Calculated properties

1. Ba₂SrIn₂ (space group P3̄m1): r²SCAN unit cell dimension a 5.760 Å, unit-cell parameter c 7.470 Å, mass density 4.580 g/cm3, avg. NN distance rNN 3.522 Å
2. Ba₂ScO₃F (space group P4/nmm), ε_[001] = -1.6%, uniaxial: HSE06 unit cell dimension a 4.151 Å, unit-cell parameter c 13.48 Å, mass density 5.528 g/cm3, avg. NN distance rNN 2.270 Å, min. O–1NN distance 1.982 Å, maximum first-shell O–neighbour separation r_max 2.095 Å
3. In₅GaSe₃S₃ (space group P3m1), (0001) plane strained biaxially by +1.5%: r2SCAN+D3(BJ) unit cell dimension a 3.958 Å, unit-cell parameter c 24.41 Å, mass density 4.898 g/cm3, avg. NN distance rNN 2.567 Å, min. In–1NN distance 2.541 Å, maximum first-shell In–neighbour separation r_max 2.795 Å
4. Al₂WO₆ (space group P3̄1m): HSE06 unit cell dimension a 4.745 Å, unit-cell parameter c 4.267 Å, mass density 6.663 g/cm3, avg. NN distance rNN 1.896 Å, average distance from Al to its 6 nearest neighbors 1.893 Å
5. Nb₈Ni₃Ru (space group C2/m), (001) plane strained biaxially by -3%: r²SCAN unit cell dimension a 8.218 Å, lattice parameter b 7.058 Å, unit-cell parameter c 6.674 Å, mass density 9.209 g/cm3, avg. NN distance rNN 2.626 Å, min. Ni–1NN distance 2.627 Å
6. rhombohedral Bi₂Se₃ (space group R3̄m): r2SCAN+D3(BJ) unit cell dimension a 4.142 Å, unit-cell parameter c 29.27 Å, mass density 7.499 g/cm3, avg. NN distance rNN 2.896 Å, min. Bi–1NN distance 2.851 Å, maximum first-shell Bi–neighbour separation r_max 3.075 Å [measured: a = 4.15, c = 28.55 Å (X-ray diffraction), density 7.68 g/cm³ (paraguanajuatite, single crystal)]
7. C₆N₆O₃ (space group P6₃/m), at 1 GPa: r2SCAN+D3(BJ) unit cell dimension a 8.903 Å, unit-cell parameter c 5.275 Å, mass density 1.872 g/cm3, avg. NN distance rNN 1.200 Å, min. O–1NN distance 1.227 Å, maximum first-shell O–neighbour separation r_max 1.227 Å
8. Nb₃CuAu₂Zn₆ (space group Cmmm), ε_[010] = -3.6%, uniaxial: r²SCAN unit cell dimension a 4.080 Å, lattice parameter b 11.62 Å, unit-cell parameter c 7.690 Å, mass density 10.28 g/cm3, avg. NN distance rNN 2.665 Å, min. Cu–1NN distance 2.632 Å
9. Mg₃N₂ (space group R3̄c): r²SCAN unit cell dimension a 5.386 Å, unit-cell parameter c 14.28 Å, mass density 2.804 g/cm3, avg. NN distance rNN 2.089 Å [measured: Mg3N2 (Ia-3): density 2.71 g/cm³ (specific gravity)]
10. CaNi₃ZnAl (space group P2/m): r²SCAN unit cell dimension a 4.957 Å, lattice parameter b 3.952 Å, unit-cell parameter c 5.111 Å, mass density 5.792 g/cm3, avg. NN distance rNN 2.524 Å, interaxial angle β in the conventional cell 117.9 °
11. PoGa2S4 (space group I4/m): r²SCAN unit cell dimension a 7.523 Å, unit-cell parameter c 6.154 Å, mass density 4.545 g/cm3, avg. NN distance rNN 2.366 Å, min. S–1NN distance 2.298 Å, maximum first-shell S–neighbour separation r_max 2.298 Å
12. MgAl₂O₄ spinel, ε_[111] = -4.5%, uniaxial: r²SCAN unit cell dimension a 8.012 Å, mass density 3.683 g/cm3, avg. NN distance rNN 1.892 Å, min. Mg–1NN distance 1.888 Å, maximum first-shell Mg–neighbour separation r_max 1.930 Å, average strain perpendicular to the loading direction 0.969 % [measured: unstrained MgAl2O4 (spinel, Fd-3m): a = 8.08 Å (299 K, X-ray diffraction), density 3.6 g/cm³ (296 K)]